We ran GGA-PBEsol on cubic LAO (space group Pm$\bar{3}$m, #221) and found that its a-axis lattice constant is 3.776 Å, its ρ is 6.599 g/cc, its mean nearest-neighbour distance is 2.044 Å and its shortest distance between aluminum and a neighbouring atom is 1.888 Å. Experimentally, it has a = 3.79 Å (perovskite, cubic perovskite cell). Experimentally, LaAlO3 (rhombohedral perovskite, R-3c) has a density of 6.51 g/cm³.
We ran GW (G0W0 from PBE) on w-aluminum nitride (ε_[11$\bar{2}$0] = +2%, uniaxial) and found that its calculated smallest direct gap is 5.330 eV. Experiment gives unstrained AlN (adamantine, P63mc) a band gap of 6.2 eV (300 K).
We ran MEAM (force field) on Mn3Fe4Co (space group C2/m) (-2% uniaxial strain along [100]) and found that its total energy per atom referenced to zero strain is 2.412 meV atom⁻¹ and its uniaxial stress (tension positive) is -3.091 GPa.
We ran GGA-PBE on trigonal SnO$_2$ (tin dioxide) (space group P3$_1$21, #152) ((10$\bar{1}$0) in-plane biaxial strain of +0.5%) and found that its atomic volume is 18.5 A^3/atom. In the lab, unstrained SnO2 (P42/mnm) shows a volume of 11.91 Å³/atom (diffraction).
We ran TPSS on orthorhombic ordered Sn$_{0.5}$Si$_{1.5}$GeC (space group Pmm2, #25) (ε_[010] = -1.5%, uniaxial) and found that its electronic DOS in a window of about ±0.2 eV centered on the Fermi energy is 0.231 states/eV per atom.
We ran DFT-LDA on GaAl7P8 (space group Pm) and found that its calculated smallest direct gap is 1.762 eV.
We ran DFT-LDA on tetragonal BaPbHf$_2$O$_6$ (space group P4/mmm, #123) ((001) in-plane biaxial strain of -3%) and found that its total energy per atom referenced to zero strain is 37.23 meV atom⁻¹ and its average of the two in-plane principal stresses (tension taken as positive) is -15.39 GPa.
When a 2D form of ordered Hf$_{0.5}$Zr$_{0.5}$Se$_2$ (uniaxially strained by +3% along a shortest lattice vector, transverse dimensions unchanged) is calculated with DFT-LDA, the electron affinity (EA) is 5.33 eV.
When cubic Cs$_2$AuInBr$_6$ (space group Fm$\bar{3}$m, #225) is calculated with PET-OMAD-S (machine-learned potential), the atomic volume is 32.4 A^3/atom.
We ran rev-vdW-DF2 on Ti2CSe2 (space group I4/mmm) and found that its electronic DOS in a window of about ±0.2 eV centered on the Fermi energy is 0.567 states/eV per atom.
When B4NPAs2 (space group R3m) is calculated with PET-MAD-S 1.6 (machine-learned potential), the bulk modulus K is 170 GPa.
When rhombohedral Ba$_2$BiTaO$_6$ (space group R$\bar{3}$, #148) ((0001) in-plane biaxial strain of -1.6%) is calculated with B3LYP+D3(BJ)-ATM, the calculated smallest direct gap is 4.083 eV. In the lab, Ba2BiTaO6 (R-3) shows a band gap of 3.2 eV (film, 40 nm, optical absorption).
When monoclinic InGaAl4N6 (indium gallium aluminum nitride) (space group Cm, monoclinic) is calculated with LAK (remark: doubtful), the orientationally averaged effective hole mass (harmonic average) is 1.066 m₀.
When zinc blende indium arsenide (space group F$\bar{4}$3m, #216) ((001) in-plane biaxial strain of +1%) is calculated with PBE+D3 (remark: without LO-TO splitting), the ω$_{max}$(Γ) is 204 cm^-1. In the lab, unstrained InAs (F-43m) shows a highest zone-centre phonon of 214.8 cm⁻¹.
We ran LDA+SOC on half-Heusler TaFeSb (ε_[110] = -1.5%, uniaxial) (remark: doubtful) and found that its orientationally averaged effective hole mass (harmonic average) is 0.984 m₀.
When tetragonal Sr$_2$ZrRuO$_6$ (space group P4/mmm, #123) is calculated with HSE, the net spin moment is 0.10 μB per atom.